Task: estimate the DFT (PBEsol) result for CdSe (Fm-3m).
Answer: Poisson's ratio (Voigt–Reuss–Hill average) 0.314, aggregate compressional wave velocity V_P 3.972 km s⁻¹, S-wave velocity of the polycrystalline material 2.069 km s⁻¹ and Θ_D (elastic) 244.5 K
In experiments on CdSe (P63mc), the Poisson's ratio is 0.38 (polycrystal, 295 K, from pulse-echo speeds of sound), the longitudinal speed of sound is 3.86 km/s (300 K), the transverse speed of sound is 1.54 km/s (300 K) and the Debye temperature is 181 K.

Task: estimate the DFT (PBE) result for BaTaO3 (Pm-3m).
Answer: Poisson's ratio (Voigt–Reuss–Hill average) 0.277, aggregate compressional wave velocity V_P 5.880 km s⁻¹, S-wave velocity of the polycrystalline material 3.264 km s⁻¹ and Θ_D (elastic) 449.6 K

Q: What does DFT (PBE) give for Ag (Fm-3m)?
A: The Poisson's ratio (Voigt–Reuss–Hill average) is 0.363, the aggregate compressional wave velocity V_P is 3.561 km s⁻¹, the S-wave velocity of the polycrystalline material is 1.652 km s⁻¹ and the Θ_D (elastic) is 212.1 K.
In the lab, it shows a Poisson's ratio of 0.37 (fcc, annealed), a longitudinal speed of sound of 3600 m/s (typical value), a transverse speed of sound of 1610 m/s (298 K) and a Debye temperature of 215 K (fcc, 298 K).

Task: estimate the DFT (PBE) result for rock-salt YSb (Fm-3m).
Answer: Poisson's ratio (Voigt–Reuss–Hill average) 0.252, aggregate compressional wave velocity V_P 4.324 km s⁻¹, S-wave velocity of the polycrystalline material 2.491 km s⁻¹ and Θ_D (elastic) 264.9 K

Q: What does MS2 give for rock-salt PbTe?
A: The Poisson's ratio (Voigt–Reuss–Hill average) is 0.246, the aggregate compressional wave velocity V_P is 3.131 km s⁻¹, the S-wave velocity of the polycrystalline material is 1.818 km s⁻¹ and the Θ_D (elastic) is 186.4 K.
When PbTe (Fm-3m) is measured, the Poisson's ratio is 0.27 (cubic, polycrystal, 293 K, isotropic average from single-crystal data), the longitudinal speed of sound is 2910 m/s (rock-salt, ultrasonic), the transverse speed of sound is 1600 m/s (NaCl type) and the Debye temperature is 128 K.

Task: estimate the DFT (PBE) result for WRb2Br6 (Fm-3m).
Answer: Poisson's ratio (Voigt–Reuss–Hill average) 0.292, aggregate compressional wave velocity V_P 1.913 km s⁻¹, S-wave velocity of the polycrystalline material 1.036 km s⁻¹ and Θ_D (elastic) 105.9 K

Task: estimate the DFT (PBEsol) result for 2H-GaSb.
Answer: Poisson's ratio (Voigt–Reuss–Hill average) 0.252, Vickers hardness H_V from an empirical formula 4.172 GPa, S-wave velocity of the polycrystalline material 2.226 km s⁻¹ and Θ_D (elastic) 240.9 K
In the lab, GaSb (F-43m) shows a Knoop hardness of 450 kgf/mm² (300 K), a transverse speed of sound of 2.52 km/s and a Debye temperature of 266 K. In the lab, GaSb (sphalerite, F-43m) shows a Poisson's ratio of 0.3.

Q: What does DFT-LDA give for RbGeBr3 (Pm-3m) (on the lattice of RbSnBr3)?
A: The Poisson's ratio (Voigt–Reuss–Hill average) is 0.200, the aggregate compressional wave velocity V_P is 2.626 km s⁻¹, the S-wave velocity of the polycrystalline material is 1.608 km s⁻¹ and the Θ_D (elastic) is 158.5 K.

Q: What does DFT (PBE) give for LiRuCd2 (Fm-3m) (on the lattice of LiRuIn2)?
A: The Poisson's ratio (Voigt–Reuss–Hill average) is 0.333, the aggregate compressional wave velocity V_P is 3.920 km s⁻¹, the S-wave velocity of the polycrystalline material is 1.962 km s⁻¹ and the Θ_D (elastic) is 253.2 K.

Task: estimate the DFT-LDA result for rock-salt TiC (Fm-3m).
Answer: Poisson's ratio (Voigt–Reuss–Hill average) 0.217, aggregate compressional wave velocity V_P 10.28 km s⁻¹, S-wave velocity of the polycrystalline material 6.181 km s⁻¹ and Θ_D (elastic) 954.3 K
Experimentally, it has a Poisson's ratio of 0.19 (face centered cubic), a longitudinal speed of sound of 10.03 km/s (298 K), a transverse speed of sound of 6.1 km/s (ceramic, 96% dense, pulse-echo ultrasonic) and a Debye temperature of 923 K.

Q: What does DFT (PBE) give for sulvanite Cu3NbS4 (P-43m)?
A: The Poisson's ratio (Voigt–Reuss–Hill average) is 0.255, the aggregate compressional wave velocity V_P is 4.234 km s⁻¹, the S-wave velocity of the polycrystalline material is 2.428 km s⁻¹ and the Θ_D (elastic) is 289.9 K.

Q: What does r2SCAN meta-GGA give for L12 AgAu3?
A: The Poisson's ratio (Voigt–Reuss–Hill average) is 0.416, the aggregate compressional wave velocity V_P is 3.251 km s⁻¹, the S-wave velocity of the polycrystalline material is 1.230 km s⁻¹ and the Θ_D (elastic) is 159.5 K.

Q: What does r2SCAN meta-GGA give for C15 LaPt2 (Fd-3m)?
A: The Poisson's ratio (Voigt–Reuss–Hill average) is 0.324, the aggregate compressional wave velocity V_P is 4.004 km s⁻¹, the S-wave velocity of the polycrystalline material is 2.045 km s⁻¹ and the Θ_D (elastic) is 251.1 K.
When LaPt2 (Fd-3m) is measured, the Debye temperature is 236 K.

Q: What does GFN1-xTB (tight binding) give for TiSi3Ge4 (P-43m)?
A: The Poisson's ratio (Voigt–Reuss–Hill average) is 0.357, the aggregate compressional wave velocity V_P is 5.083 km s⁻¹, the S-wave velocity of the polycrystalline material is 2.397 km s⁻¹ and the Θ_D (elastic) is 278.9 K.

Task: estimate the DFT (PBE) result for Si (Ia-3) (remark: doubtful).
Answer: Poisson's ratio (Voigt–Reuss–Hill average) 0.205
Experiment gives Si (diamond, Fd-3m) a Poisson's ratio of 0.27 (single crystal, 300 K).

Task: estimate the DFT (PBE) result for ScAgCs2F6 (Fm-3m).
Answer: Poisson's ratio (Voigt–Reuss–Hill average) 0.347, aggregate compressional wave velocity V_P 3.656 km s⁻¹, S-wave velocity of the polycrystalline material 1.768 km s⁻¹ and Θ_D (elastic) 222.1 K

Task: estimate the AM05 result for zinc-blende AlP.
Answer: Poisson's ratio (Voigt–Reuss–Hill average) 0.270, Vickers hardness H_V from an empirical formula 6.951 GPa, aggregate compressional wave velocity V_P 7.908 km s⁻¹, S-wave velocity of the polycrystalline material 4.440 km s⁻¹ and Θ_D (elastic) 536.5 K
In experiments on AlP (F-43m), the Knoop hardness is 500 kgf/mm², or 4.9 GPa (zincblende, 300 K) and the Debye temperature is 687 K (300 K).

Task: estimate the r2SCAN meta-GGA result for FeSi-type RuSi (P213).
Answer: Poisson's ratio (Voigt–Reuss–Hill average) 0.282, aggregate compressional wave velocity V_P 6.731 km s⁻¹, S-wave velocity of the polycrystalline material 3.709 km s⁻¹ and Θ_D (elastic) 523.2 K

Q: What does DFT (PBE) give for Al2RhFe (Fm-3m) (using the LiRhAl2 cell parameters)?
A: The Poisson's ratio (Voigt–Reuss–Hill average) is 0.220, the aggregate compressional wave velocity V_P is 6.009 km s⁻¹, the S-wave velocity of the polycrystalline material is 3.599 km s⁻¹ and the Θ_D (elastic) is 493.5 K.

Task: estimate the DFT (PBE) result for Ti2LaKO6 (Fm-3m) (using the KLaHf2O6 cell parameters).
Answer: Poisson's ratio (Voigt–Reuss–Hill average) 0.200, aggregate compressional wave velocity V_P 6.304 km s⁻¹, S-wave velocity of the polycrystalline material 3.862 km s⁻¹ and Θ_D (elastic) 525.9 K

Task: estimate the DFT-LDA result for Ag2Na (Fd-3m).
Answer: Poisson's ratio (Voigt–Reuss–Hill average) 0.295, aggregate compressional wave velocity V_P 4.015 km s⁻¹, S-wave velocity of the polycrystalline material 2.167 km s⁻¹ and Θ_D (elastic) 267.9 K
In experiments on it, the Debye temperature is 233 K (polycrystal, calorimetric, low-temperature heat capacity).

Task: estimate the DFT (PBEsol) result for Ag3Ni (Pm-3m).
Answer: Poisson's ratio (Voigt–Reuss–Hill average) 0.373, aggregate compressional wave velocity V_P 4.211 km s⁻¹, S-wave velocity of the polycrystalline material 1.892 km s⁻¹ and Θ_D (elastic) 257.3 K

Task: estimate the DFT (PBE) result for Co6FeMn (Fm-3m).
Answer: Poisson's ratio (Voigt–Reuss–Hill average) 0.265, aggregate compressional wave velocity V_P 5.343 km s⁻¹, S-wave velocity of the polycrystalline material 3.023 km s⁻¹ and Θ_D (elastic) 448.9 K

Task: estimate the r2SCAN meta-GGA result for antifluorite Mg2Sn (Fm-3m).
Answer: Poisson's ratio (Voigt–Reuss–Hill average) 0.188, aggregate compressional wave velocity V_P 5.152 km s⁻¹, S-wave velocity of the polycrystalline material 3.193 km s⁻¹ and Θ_D (elastic) 355.1 K
Experimentally, it has a Debye temperature of 240 K.